[GLLB-SC] AlGa₃N₄ (space group Cm), +4.5% shear, axes [001] and [010]: calculated lowest direct bandgap = 3.952 eV [experiment: AlGa3N4 (alloy, P63mc): band gap 3.95 eV (film, 106 nm, 300 K, spectroscopic ellipsometry)]
[DFT (PBEsol)] Co₆TiSiGe₅ (space group P6mm), uniaxial [0001] strain of +1.5%: magnetization M = 0.04 μB per atom
[HSE06@PBE] Ag₂S (silver sulphide) (space group Cmcm), (001) biaxial strain, ε∥ = -2.4%, ε⊥ = 0: calculated electronic band gap = 2.14 eV [experiment: unstrained Ag2S (P21/c): band gap 1.14 eV]
[MACE-MPA-0 (machine-learned potential)] AuPd₃In₄ (space group P3m1): Hill-averaged shear modulus GH = 6.31 GPa, modulus of elasticity (Hill average) = 18.30 GPa, elastic stiffness constant C11 = 57.20 GPa, elastic stiffness constant C12 = 52.61 GPa, elastic stiffness constant C13 = 66.70 GPa, elastic stiffness constant C33 = 134.9 GPa
[BLYP] ZrTiO4 (space group P2/c): calculated electronic band gap = 2.80 eV [experiment: ZrTiO4 (alloy, Pbcn): band gap 3.65 eV (diffuse reflectance at room temperature)]
[DFT (PBE)] In₃AlP₂As₂ (space group R3m), uniaxial [11̄00] strain of -1.5% (remark: doubtful: the gap is so narrow that the bands may be inverted): electron effective mass m* = 0.03 m0
[PET-OMat-S (machine-learned potential)] CaPI (space group Fmmm): softest optical mode frequency at q = 0 (negative if unstable) = -62.02 cm-1
[rVV10] Sn2Sb2O5 (space group P-3m1), on the lattice of Ge2Sb2O5: mean nearest-neighbour distance = 2.359 Å, average of the 6 shortest interatomic distances from the Sn site = 2.494 Å
[DFT (PBEsol)] TiSiC₂ (space group P3m1), -1% (0001) biaxial strain: strain perpendicular to the (0001) plane = 0.607 %
[LAK] GeSiCSn (space group P3m1) (remark: doubtful: it includes the strain energy of another functional's geometry): formation enthalpy = 0.44 eV per atom
[GFN1-xTB (tight binding)] HfTi₃O₈ (space group Pmmm), +1.6% strain along [010], no Poisson relaxation: calculated electronic band gap = 1.34 eV
[RPBE] Pd₉In₂Sn (space group P3̄m1) (remark: doubtful): D(E) averaged from about 0.4 eV below to about 0.4 eV above EF = 0.577 states/eV per atom